DFT results

compound & symmetry & system & functional & volume [Å³/atom] & lab value \\
\hline
MgZnAl intermetallic & I4mm, #107 & - & PET-MAD-S 1.6 (machine-learned potential) & 17 & - \\
A15 V3As & Pm-3n & - & WC & 13 & - \\
tungsten vanadium nitride WVN & C2/m, #12 & - & r2SCAN+SOC & 11 & - \\
AlB₂N₃ & I4̄m2, #119 & - & optPBE-vdW & 7 & - \\
lithium magnesium mercury phosphide LiMgHgP & F4̄3m, #216 & - & HSE06 & 18 & - \\
Ru2CuAl3 & Cmmm & at 2.5 GPa & r2SCAN+SOC & 13 & - \\
Cu3Al & P63/mmc & - & LDA & 12 & - \\
Sr₂SiN₂F₂ & P3̄m1, #164 & - & PBEsol & 18 & - \\
thortveitite-type In₂Si₂O₇ & - & - & SevenNet-l3i5 (machine-learned potential) & 12 & volume 11.89 Å³/atom (300 K, diffraction) \\
InAl3As2Sb2 & R3m & -3% biaxial strain in the (0001) plane & HSE06 & 26 & - \\
V3Cu & Cmmm & at 20 GPa & MS-B86bl & 12 & - \\
VAu₄ intermetallic & I4/mmm, #139 & - & MACE-MPA-0 (machine-learned potential) & 17 & - \\